First-principles data

Calculations on Cs2TaOBr5 [I4mm] with LDA yield a hole effective mass (harmonic mean over directions) of 0.861 m_0. With B1WC, we obtain for TaNbAs2 [Imm2] (+2.4% biaxial strain in the (001) plane) (remark: doubtful: the k-points may have missed a band edge, or a crossing of bands) a theoretical minimum direct band gap of 0.253 eV. With PBEsol, we obtain for Hf5MnRh4 [P4/mmm] (remark: without LO-TO splitting) a highest phonon wavenumber at q = 0 (without LO–TO splitting) of 235 1/cm. With r2SCAN+D3(BJ), we obtain for C14H10N4O4 [P-1] (ε_[100] = -0.8%, uniaxial) a V/N of 10.1 Å^3/atom. In the lab, unstrained C14H10N4O4 (P-1) shows a volume of 10.53 Å³/atom (298 K, diffraction). Calculations on Hf6SnBi2 [P-62m] (ordered P-62m structure with 42% unlike-atom pairs) with PET-MAD-S 1.6 (machine-learned potential) yield an enthalpy of formation of -0.19 eV atom⁻¹. Calculations on HfRhPb [Pnma] with PBEsol yield a V/N of 19.7 Å^3/atom. With PBEsol, we obtain for Ga4AlP2As3 [Imm2] (-1.2% (010) biaxial strain) (remark: doubtful) an extinction coefficient at 589 nm of 0.382. Calculations on CdSc2CSn [P4/mmm] with r2SCAN yield a bulk modulus B of 98 GPa. Calculations on Cd3MgS2Te2 [Pmm2] (+0.8% biaxial strain in the (100) plane) with r2SCAN yield a theoretical minimum direct band gap of 1.292 eV. Calculations on Ba3SiAlSn2 [Imm2] with PET-MAD-S 1.6 (machine-learned potential) yield a Voigt–Reuss–Hill shear modulus of 21.54 GPa, a polycrystalline Young's modulus (Hill) of 53.30 GPa, a Poisson's ratio (Voigt–Reuss–Hill average) of 0.237, a longitudinal acoustic velocity (polycrystalline average) of 3.597 km/s, a polycrystalline transverse sound velocity of 2.111 km/s and a Debye temperature from elastic constants of 213.9 K. Calculations on Au3CoIn2 [P3m1] with v2-sregTM yield a net spin moment of 0.26 Bohr magnetons per atom. With r2SCAN+D3(BJ)-ATM, we obtain for C16H12N8O2 [P-1] (remark: doubtful) an electron effective mass of 4.98 m_0. Calculations on ZrMn6GaPb5 [P-6m2] with PBEsol+SOC (remark: not the ground state) yield a density of states N(E) averaged over approximately E_F ± 0.4 eV of 0.938 states/eV per atom, a maximum atom-resolved spin moment of 3.339 Bohr magnetons and a maximum on-site orbital magnetic moment (absolute value) of 0.028 Bohr magnetons. Calculations on Zr2Au4Mg3 [P-3m1] with AM05 yield a density of states N(E) averaged over approximately E_F ± 0.2 eV of 0.487 states/eV per atom. With HSE06, we obtain for MgVF6 [C2/m] (ordered C2/m structure with 56% unlike-atom pairs) an enthalpy of formation of -3.28 eV atom⁻¹. Calculations on LaFe4Al8 [I4/mmm] (5 GPa) with r2SCAN yield a polycrystalline transverse sound velocity of 4.264 km/s and a Debye temperature from elastic constants of 574.6 K.